Formula, Symmetry, System, Method, Remark, Result, experimental value
V6Al2C, Immm, -, DFT-HSE06, -, density of states within about 0.2 eV of the Fermi energy 0.302 states/eV per atom, -
tetragonal La2Sc2Si2N, "I4/mmm, no. 139", -, DFT-r2SCAN, -, ΔHf -1.22 eV per atom, -
tetragonal Ta2SbAsO10, "P-4, no. 81", -, DFT (LDA), doubtful, directional harmonic mean hole mass ⟨1/mh*⟩⁻¹ 2.810 m₀, -
RbAuSeTe2, C2/c, -, DFT-r2SCAN, -, lowest q = 0 optical phonon frequency ν_opt (minus sign if imaginary) 12.08 1/cm, -
tetragonal Y2NiN2, "I4/mmm, no. 139", -, DFT-PBEsol, -, lowest q = 0 optical phonon frequency ν_opt (minus sign if imaginary) 155.6 1/cm, -
tetragonal Ga2SSe2, "I41md, no. 109", -, DFT-PBEsol, -, calculated bandgap 1.77 eV, -
rhombohedral LaZnPO, "R-3m, no. 166", -3% uniaxial strain along [11-20], DFT-HSE06, -, cell length c 31.73 angstrom; ρ 5.716 g cm⁻³; mean nearest-neighbour distance 2.396 angstrom; min. Zn–1NN distance 2.404 angstrom; maximum first-shell bond length around zinc 2.547 angstrom; mean transverse normal strain 0.807 %, -
hexagonal Zr3Pt2RuZn3, "P-62m, no. 189", -, DFT-r2SCAN, -, density of states within about 0.2 eV of the Fermi energy 0.704 states/eV per atom, -
tetragonal Ba2TlSbO6, "I4/m, no. 87", at 8 GPa, HSE12s+SOC, -, calculated minimum vertical band gap 2.276 eV, -
PbCdSn2Te2Se2, Pmmm, -, mBEEF, -, mean atomic volume 29.2 Å³ per atom, -
PdSeO3, P21/m, "-2.4% biaxial strain in the (001) plane, other dimensions held", DFT-HSE06, -, calculated bandgap 2.64 eV, "PdSeO3 (P21/m): optical gap = 2.71 eV (nanostructure, 2 layers, UV-vis absorption)"
tetragonal HfZr5Rh4Cu2, "I4mm, no. 107", -, PET-OMat-S (machine-learned potential), without LO-TO splitting, top zone-centre optical mode 205 1/cm, -
orthorhombic VNbMo6, "Amm2, no. 38", -, DFT-PBEsol, without LO-TO splitting, top zone-centre optical mode 278 1/cm, -
ZrCu2Sn, Fm-3m, -, r²SCAN+SOC, -, ΔHf -0.17 eV per atom, -
Ti2CSi, P63/mmc, +0.5% biaxial strain in the (0001) plane, DFT-HSE06, doubtful, density of states within about 0.2 eV of the Fermi energy 0.281 states/eV per atom, -
tetragonal YCuAl5, "P4/mmm, no. 123", -, DFT-PBEsol, -, elastic constant C33 157.2 GPa; elastic constant C44 33.12 GPa; Poisson's ratio from the Hill-averaged bulk and shear moduli 0.269; longitudinal acoustic velocity (polycrystalline average) 6.153 km s⁻¹; transverse acoustic velocity vT in polycrystalline form 3.458 km s⁻¹; Debye characteristic temperature from elastic data 441.2 K, -